Computed values

orthorhombic MgTa2O6 (Pbcn, #60) by the study of doping limits (r2SCAN, against HSE06's band edges) -> n-type doping limit below the conduction-band bottom 0.33 eV, p-type doping limit above the valence-band top 2.06 eV
Zr2InN MAX phase, face: (0 0 1) by r2SCAN+rVV10 -> surface energy of the lowest termination of (001) 1.52 J/m², work function of the lowest termination of (001) 4.07 eV
trigonal Sr9Sn3O2 (P-3m1, #164), interstitial hydrogen by r2SCAN, against HSE06's band edges -> formation energy of interstitial H⁺ at the valence-band top -0.84 eV
tetragonal Ba2ScO4 (I4/mmm, #139) by DFT (r2SCAN) -> shear modulus 45 GPa, Young's modulus 117 GPa
monoclinic BaTi2O5 (C2, #5) by hybrid DFT (HSE06) -> volume 12.7 Å³/atom; vs lab value: volume 12.70 Å³/atom (293 K, diffraction)
hexagonal NdCuIn (P-62m, #189) by DFT (r2SCAN) (remark: 4f levels left out) -> calculated band gap 0.00 eV
tetragonal Ta3Au4 (I4/mmm, #139) by DFT (r2SCAN) -> energy of formation -0.06 eV/atom
hexagonal LaHSiO3 (10-10) surface (P-62c, #190) by DFT (r2SCAN) -> surface energy 0.97 J/m2
NaCu6O8 (Fm-3m) by DFT (r2SCAN) -> shear modulus 44 GPa, Young's modulus 121 GPa
tetragonal Al2GeS (I-42d, #122) by rev-vdW-DF2 -> net moment 0.00 μB/atom
stannite Cu2MgSnSe4 by hybrid DFT (HSE06) -> volume 24.3 Å³/atom
orthorhombic YNiSi (101) surface (Pnma, #62) by DFT (r2SCAN) -> adsorption energy of whole H2 in r2SCAN -0.18 eV
rhombohedral Sr3Ir2O9 (R-3c, #167) by DFT (r2SCAN) -> energy of formation -1.86 eV/atom
TmCuSe2 (P3m1) by the study of doping limits (r2SCAN+rVV10, against HSE06's band edges) -> n-type doping limit below the conduction-band bottom 1.31 eV, p-type doping limit above the valence-band top 0.18 eV
BaAl4 (I4/mmm), (112) surface by DFT-PBEsol -> surface energy 0.83 J/m2
L10 FePd (P4/mmm), (110) surface by DFT (r2SCAN) -> surface energy 1.95 J/m2